[PBEsol] face-centered cubic Ti: cell volume per atom = 16.7 A^3/atom [experiment: Ti (P63/mmc): volume 17.66 Å³/atom (diffraction)]
[PBEsol+D3(BJ)] perovskite KMgF3 in Pm-3m, at 9 GPa: cell volume per atom = 11.3 A^3/atom [experiment: KMgF3 (Pm-3m) at ambient pressure: volume 12.70 Å³/atom (diffraction)]
[PET-OMAD-S+D3(BJ) (machine-learned potential)] cubic BaF₂ in Fm3̄m, external pressure of 8 GPa: cell volume per atom = 17.2 A^3/atom [experiment: BaF2 (Fm-3m) at ambient pressure: volume 19.86 Å³/atom (diffraction)]
[PBEsol] Y₂C in R3̄m, external pressure of 1.5 GPa: cell volume per atom = 21.8 A^3/atom [experiment: Y2C (R-3m) at ambient pressure: volume 22.71 Å³/atom (diffraction)]
[PBE+D3(BJ)] AlBaGeH in P3m1, external pressure of 8 GPa: cell volume per atom = 18.2 A^3/atom [experiment: AlBaGeH (P3m1) at ambient pressure: volume 21.32 Å³/atom (300 K, diffraction)]
[PBE] Ga₂Ca in P6₃/mmc: cell volume per atom = 21.6 A^3/atom
[MACE-MPA-0 (machine-learned potential)] rutile RhO₂, external pressure of 6 GPa: cell volume per atom = 10.6 A^3/atom
[rev-vdW-DF2] B₂AsSb in P4̄m2, (100)-plane biaxial strain: +2%: cell volume per atom = 16.6 A^3/atom
[PBE] zinc-blende CdS in F-43m: cell volume per atom = 26.1 A^3/atom [experiment: volume 24.81 Å³/atom (diffraction)]
[PBE] wurtzite ZnS, under uniaxial strain of -3% in the [0001] direction: cell volume per atom = 19.8 A^3/atom [experiment: unstrained ZnS (P63mc): volume 19.81 Å³/atom (diffraction)]
[PET-OMAD-S (machine-learned potential)] Li2PdGa in F-43m: cell volume per atom = 13.6 A^3/atom
[PET-OMat-S+D3(BJ) (machine-learned potential)] AlGaO₃ in R3m, (0001)-plane biaxial strain: +0.5%: cell volume per atom = 10.4 A^3/atom
[PBE] wurtzite AlP: cell volume per atom = 20.9 A^3/atom
[SevenNet-l3i5 (machine-learned potential)] KO₃Br in R3m, external pressure of 3 GPa: cell volume per atom = 16.4 A^3/atom [experiment: KO3Br (R3m) at ambient pressure: volume 16.95 Å³/atom (diffraction)]
[SevenNet-0 (machine-learned potential)] IrS₂ in P4₂/mnm: cell volume per atom = 17.6 A^3/atom [experiment: IrS2 (Pnma): volume 16.54 Å³/atom (diffraction)]
[LDA] cubic InP in F4̄3m, (001)-plane biaxial strain: -1.5%: cell volume per atom = 24.3 A^3/atom [experiment: unstrained InP (F-43m): volume 25.27 Å³/atom (diffraction)]